Computed values

Rb2O (dirubidium oxide) [R-3m], (10-11) surface, 10.9 Å thick | PBEsol (remark: doubtful: it includes the strain energy of another functional's geometry) | surface energy per unit area: 0.2 J/m2
Ni1 Pt1 Sb2 Y2 [P-4m2] | r2SCAN+rVV10 | Hill shear modulus: 57.64 GPa | Young's modulus E in the Hill approximation: 146.2 GPa | alloy formation enthalpy from the F-43m parent compounds YNiSb and YPtSb: 12.71 meV/atom | Poisson's ratio ν_H in the Hill approximation: 0.269 | longitudinal sound speed in the polycrystalline material: 4.661 km/s | aggregate shear-wave velocity V_S: 2.621 km/s
Pb1 Sn1 Te2(11-20) surface [R-3m], 6.9 Å thick | SevenNet-l3i5 (machine-learned potential) | surface energy per unit area: 0.4 J/m2
Ag1 Cu1 Ni4 Sn2 [P4/mmm] | r2SCAN | average DOS within approximately ±0.4 eV of the Fermi level: 0.557 states/eV per atom
Al5 Nb3 [Pmmm], neutral Al-site vacancy (site 2 of 4), 32 atoms/cell | PBE | average DOS within approximately ±0.4 eV of the Fermi level: 0.497 states/eV per atom
α-stannous oxide [P4/nmm], nanosheet, thickness of 2 layers | LDA | calculated lowest direct bandgap: 2.094 eV [measured: bulk SnO (P4/nmm): smallest direct gap 2.27 eV]
Ba1 Cu1 F1 Sb1(100) surface [P4/nmm], 6.8 Å thick | PBE | mean nearest-neighbour distance: 2.560 Å | distance between the top and bottom atomic planes of the slab: 5.110 Å | minimum atomic pair distance r_min: 2.499 Å
gamma-gallium(II) selenide [R3m] | PBE+D3(BJ) | calculated lowest direct bandgap: 0.780 eV [measured: band gap 2.0 eV]
Al1 In2 N3(100) surface [Cmc21], 15.4 Å thick | LDA | electron affinity χ: 4.6 eV
Bi2 Ge2 Se1 Te4 [Cm] | r2SCAN+rVV10 | calculated band gap E_g: 0.5 eV
AgNiIn [I4mm], (100) surface, 4.7 Å film | PET-OMat-S (machine-learned potential) | surface energy per unit area: 1.1 J/m2
O8 Sc1 Si2 Ta1 [I-4m2] | PBE | incompressibility: 215 GPa
ordered GeSe0.25S0.75, nanosheet | PBE | electron affinity χ: 3.3 eV
TiNb4AlC2 [P-6m2], (11-20) surface, 6.1 Å film | PBEsol | average DOS within approximately ±0.2 eV of the Fermi level: 0.918 states/eV per atom
ZrSeTe, sheet | PBEsol | average DOS within approximately ±0.4 eV of the Fermi level: 0.256 states/eV per atom
O3 Se1 Sn2 [R-3m] | LDA | effective mass of electrons: 0.28 m_e